{"compound": "ordered In0.5Ga0.5Sb", "space_group": "P3m1", "system": "+2% biaxial strain in the (0001) plane", "method": "B3LYP", "theoretical bandgap [eV]": 0.00, "observed": "unstrained In0.5Ga0.5Sb (alloy, F-43m): band gap = 0.43 eV"}
{"compound": "Au", "space_group": "Fm-3m", "system": "-0.8% biaxial strain in the (001) plane", "method": "PET-OMAD-S (machine-learned potential)", "strain energy [meV atom⁻¹]": 0.469, "mean biaxial stress (tension positive) [GPa]": -0.583}
{"compound": "Pd3Fe2Ge4O14", "space_group": "P321", "method": "PBE+U", "a-axis length [angstrom]": 8.204, "lattice constant c [angstrom]": 4.870}
{"compound": "infinite-layer CaCoO2", "space_group": "P4/mmm", "system": "+1.6% uniaxial strain along [100], other dimensions held", "method": "BLYP+U", "remark": "doubtful: it includes the strain energy of another functional's geometry", "strain energy [meV atom⁻¹]": -9.024}
{"compound": "LaV3O9", "space_group": "P21/m", "method": "PBE+U", "a-axis length [angstrom]": 5.079, "lattice parameter b [angstrom]": 9.632, "lattice constant c [angstrom]": 7.518, "lattice parameter β (conventional cell) [degrees]": 99.70, "observed": "a = 4.949, b = 9.547, c = 7.411 Å (single crystal, single-crystal X-ray diffraction, on the paper's own axes)"}
{"compound": "SrGeCrNbO6", "space_group": "F-43m", "method": "MACE-MPA-0 (machine-learned potential)", "remark": "without LO-TO splitting", "ω_max(Γ) [cm⁻¹]": 847}
{"compound": "HfNb3O8", "space_group": "Cmmm", "system": "+0.8% uniaxial strain along [100]", "method": "MACE-MPA-0 (machine-learned potential)", "cell volume per atom [Å^3/atom]": 12.5}
{"compound": "TiNb3O8", "space_group": "Immm", "method": "GGA-PBEsol", "DOS within ~0.4 eV of E_F [states/eV per atom]": 0.531}
{"compound": "PdGe", "space_group": "P63/mmc", "method": "GGA-PBE", "remark": "doubtful", "mean Fermi velocity ⟨v_F⟩ [10⁵ m/s]": 6.579}
{"compound": "fcc Cu", "method": "revPBE", "elastic tensor component C44 [GPa]": 73.40, "Poisson's ratio (Voigt–Reuss–Hill average)": 0.333, "polycrystalline P-wave velocity [km/s]": 4.710, "speed of sound (shear waves, polycrystal) [km/s]": 2.355, "Debye temperature from elastic constants [K]": 340.6, "observed": "C44 = 75 GPa (cubic, single crystal, 298 K), Poisson's ratio = 0.33 (fcc, approximate), longitudinal speed of sound = 4660 m/s, or 4.66 km/s (sheet, grade M-1, acoustic wave velocities), transverse speed of sound = 2.27 km/s (approximate), Debye temperature = 315 K (3-layer polytype, calorimetric, Debye curve fitted where Cm = half of 3R)"}
{"compound": "CaIn2SbP", "space_group": "P63mc", "system": "on the lattice of CaIn2AsP", "method": "GGA-PBE", "avg. NN distance r_NN [angstrom]": 2.735, "average distance from the Sb site to its 6 nearest neighbors [angstrom]": 2.939}
{"compound": "IrCoAl2", "space_group": "P4/mmm", "system": "+0.8% uniaxial strain along [100]", "method": "GGA-PBEsol", "cell volume per atom [Å^3/atom]": 12.4}